Calculated properties

| Crystal | Space group | Theory | Result | measured |
|---|---|---|---|---|
| NaW3Se9 | P1 | r²SCAN+rVV10 | energy of formation -0.51 eV/atom | - |
| B2 ScRh | - | r2SCAN | volume 16.5 Å³/atom | volume 16.45 Å³/atom (diffraction) |
| 1T-tantalum disulphide | - | r²SCAN+rVV10 | energy of formation -1.19 eV/atom | TaS2 (phase not stated): formation enthalpy -354 kJ/mol (298.15 K) |
| K$_2$Sn$_2$BiAs | No. 4 | r2SCAN | energy of formation -0.38 eV/atom | - |